{"compound": "rhombohedral ordered In0.5Ga0.5N", "space_group": "No. 166", "system": "(10-10) biaxial strain, ε_∥ = +1.6%, ε_⊥ = 0", "observed": "In0.5Ga0.5N (alloy, wurtzite, P63mc): band gap = 1.75 eV (film, 295 K, optical absorption)", "method": "r2SCANh", "computed smallest direct gap [eV]": 1.591}
{"compound": "β′-molybdic oxide", "observed": "MoO3 (orthorhombic alpha-MoO3, Pnma): smallest direct gap = 3.2 eV (nanostructure, diffuse reflectance spectroscopy)", "method": "HSE", "remark": "doubtful", "computed smallest direct gap [eV]": 2.713}